Calculated properties

RbAgF3 (Pm-3m), Pm-3m starting model by DFT-LDA => V/N 15 A^3/atom [expt.: RbAgF3 (I4/mcm): volume 16.94 Å³/atom (diffraction)]
LaNi2Sn2 (I4/mmm) by GGA-PBE => V/N 22 A^3/atom
Cd3SSeTe (P3m1), -3% isotropic strain within the (11-20) plane by Stillinger-Weber (force field) => V/N 28 A^3/atom
SnSi2C3 (P3m1), -3% isotropic strain within the (0001) plane by revTPSS => V/N 12 A^3/atom
K4CdP2 (R-3m), +3% uniaxial strain parallel to [0001] by MACE-MPA-0 (machine-learned potential) => V/N 37 A^3/atom
MgZnTe2 (Cmmm) by GGA-PBE => V/N 34 A^3/atom
IrCo2Ni (P4/mmm), 8 GPa by GGA-PBE => V/N 12 A^3/atom
ZrTa2NbN4 (Cmmm), 4.5 GPa by GGA-PBE => V/N 11 A^3/atom
VRuSi (F-43m) by MACE-MPA-0 (machine-learned potential) => V/N 16 A^3/atom
NiCuGe2 (Pnnm) by GGA-PBEsol => V/N 14 A^3/atom
Li2InSi (P63/mmc), 2 GPa by MACE-MPA-0 (machine-learned potential) => V/N 19 A^3/atom
Hf3TiO8 (P-4m2) by r2SCAN meta-GGA => V/N 11 A^3/atom